Computed values

Within PBEsol, cubic LiCaBr3 (lithium calcium bromide) (Pm-3m) is found to have a calculated band gap of 3.0 eV.
MgCdZnO3 (Cm) was studied in PBEsol, where its shortest distance from Zn to its first shell of neighbours equals 1.962 Å and its longest distance from Zn to its first shell of neighbours equals 1.989 Å.
hexagonal TiSiC2 (P6_3mc) (+1.5% uniaxial deformation along [0001]) was studied in BLYP, where its calculated smallest direct gap equals 1.231 eV.
In the lab, MgZnO2 (alloy, P63mc) shows a band gap of 4.5 eV (film). MgZnO2 (P3m1) (+3% uniaxial strain along [0001], other dimensions held) was studied in HSE06@PBE, where its calculated smallest direct gap equals 3.445 eV.
tetragonal CrO (chromium oxide) (P4_2/mmc) (under biaxial strain of -1.6% in the (001) plane) was studied in PBEsol, where its volume equals 11 Å³/atom.
Within PBEsol, TaNbN2 (P3m1) (at 20 GPa) is found to have a volume of 12 Å³/atom.
orthorhombic Hf2CoRu3Si4 (hafnium cobalt ruthenium silicide) (C222) was studied in PBEsol, where its volume equals 15 Å³/atom.
Within PET-OMat-S (machine-learned potential), orthorhombic ordered Sn0.5Si0.5O2 (Cmmm) (sheared by +4.5% between the [100] and [010] axes) is found to have a lowest optical phonon at the zone centre (negative if imaginary) of 199.5 cm⁻¹.
Within PBEsol, rhombohedral intermetallic RuNi (R-3m) is found to have a lattice constant a of 2.587 Å, a lattice constant c of 12.45 Å, a density of 11.03 g/cm³ and a mean distance to the nearest neighbour of 2.557 Å.
Within rev-vdW-DF2, an ultrathin sheet of ordered Sn0.5Ge0.5Se (biaxially strained in plane by +2.4%) is found to have an electron effective mass of 0.25 m_e.
Within PBEsol, orthorhombic Ti2SO (Imm2) (+1% uniaxial deformation along [100]) is found to have an energy relative to the unstrained cell of 0.957 meV/atom and a uniaxial stress, positive in tension of 2.630 GPa.
Within EAM (force field), orthorhombic intermetallic TiWAl4 (Amm2) (+2% uniaxial deformation along [001]) is found to have an energy relative to the unstrained cell of 0.783 meV/atom and a uniaxial stress, positive in tension of 0.777 GPa.